First-principles data

Crystal; Symmetry; experiment; Functional; Result
Cu₂DySi₂; I4/mmm, no. 139; -; PET-OMat-S (machine-learned potential); atomic volume 15.7 A^3/atom
H₄MnAs₃NS₆; R3, no. 146; band gap 2.08 eV (optical absorption edge); PBEsol+DMFT; calculated energy band gap 2.59 eV
Sn₂Pd₄Mg₃; P3̄m1, no. 164; -; PET-MAD-S 1.6 (machine-learned potential); lowest ω_opt(Γ) (< 0 if imaginary) 48.97 cm-1
Mn₂CaK₂Te₄; Cm, no. 8; -; PET-OMat-S (machine-learned potential); ΔEf -0.84 eV/atom